Calculated properties

formula; space group; case; theory; theoretical E_gap [eV]; measured
Ta2SnO6; C2/m; (110) surface, 10.6 Å film; HISS; 4.21; -
ZrS2; #166; 2D slab, layer count 1; HSE06+D3; 2.02; bulk ZrS2 (1T octahedral layered, P-3m1): band gap = 1.68 eV
GaMoTa2; #123; -; r2SCAN+SOC; 0.00; -
TaSi; #198; -; DFT-HSE06; 0.00; -
GeSi2; P21/m; -; HISS; 1.28; -
Sr4Ba5(100) surface; #139; 21.5 Å thin film; GAM; 0.00; -
AuPt2Sr6(11-20) surface; #162; 11.1 Å thin film; DFT-r2SCAN; 0.00; -
MnRhCl6; C2; -; GW (G₀W₀@r2SCAN); 1.59; -
GaCuOS(001) surface; #14; 14.7 Å thin film; r2SCAN+SOC; 0.89; -
pyrite-type RhO2(110) surface; -; 5.1 Å thin film; DFT-r2SCAN; 0.00; -
Al7Nb4Ta2; #166; -; PBEsol+DMFT; 0.00; -
ZnPdSr2(11-20) surface; #160; 6.6 Å thin film; DFT-HSE06; 0.00; -
NbBiBa2O6; #12; -; DFT-r2SCAN; 2.38; NbBiBa2O6 (double perovskite, R-3): band gap = 2.8 eV (film, 300 K, UV-vis-NIR absorption)
Ti2F3I3; #38; -; r2SCAN+rVV10; 0.54; -
K2BrClF2; Fmm2; -; DFT-HSE06; 3.89; -
VCu3; I4/mmm; -; DFT-PBEsol; 0.00; -
MnCr2V(100) surface; #139; 8.0 Å thin film; DFT-PBEsol; 0.00; -
AuPd2Y3Mg3(10-10) surface; #189; 6.4 Å thin film; DFT-HSE06; 0.00; -
GaIn3Mg4; #123; -; DFT-HSE06; 0.00; -
InS2; #12; -; r2SCAN+D3(BJ); 1.14; -
Au2Pd2V; #139; -; DFT-PBEsol; 0.00; -
CoZnSn; -; (100) film, about 10 Å thick (on the ordered crystal's own axes), with Fe for the outermost Co; DFT-HSE06; 0.00; -
YLaMg; -; (100) slab, thickness ~8 Å, Zn replacing the outermost Mg atoms; DFT-r2SCAN; 0.00; -
CoCr2; #139; -; r2SCAN-L; 0.00; -